Calculated properties

Formula; Symmetry; Theory; Remark; Result; observed
Ga₂SiTe; #122; DFT (PBEsol); without LO-TO splitting; ω_max(Γ) 406 cm^-1; -
Sr₆Cu₂AuBi₃; #71; HSE06 hybrid DFT; doubtful; average electron effective mass 0.19 m_e; -
Zr₃V₂CN₄; #156; PBEsol+DMFT; -; calculated energy gap 0.0 eV; -
B2 cadmium(II) oxide; -; SevenNet-0 (machine-learned potential); -; mean atomic volume 12 Å3/atom; CdO (Fm-3m): volume = 12.94 Å³/atom (diffraction)
HfMoB4; Immm; DFT (PBEsol); -; "longitudinal sound speed in the polycrystalline material 7.830 km s⁻¹; transverse wave speed cT in a polycrystalline solid 4.843 km s⁻¹; Debye temperature from elastic constants 760.9 K"; -
CsZn₂GaSe₄; #23; r2SCAN meta-GGA; -; "lowest zone-centre optic mode frequency (negative when imaginary) -34.96 cm^-1; average high-frequency dielectric constant 4.731; direction-averaged n(0) 2.175"; -
gamma''-NbNi3; I4/mmm; r2SCAN meta-GGA; -; "electronic density of states near the Fermi level (within about 0.2 eV) 0.396 states/eV per atom; Fermi-surface average of vF 4.212 10⁵ m/s"; -
sodium indium tungstate; #164; G0W0+BSE; -; "binding energy of the lowest zero-momentum exciton 2.117 eV; excitation energy of the lowest-lying bright excitonic state 4.781 eV; refractive index at 589 nm including excitonic effects 1.815"; -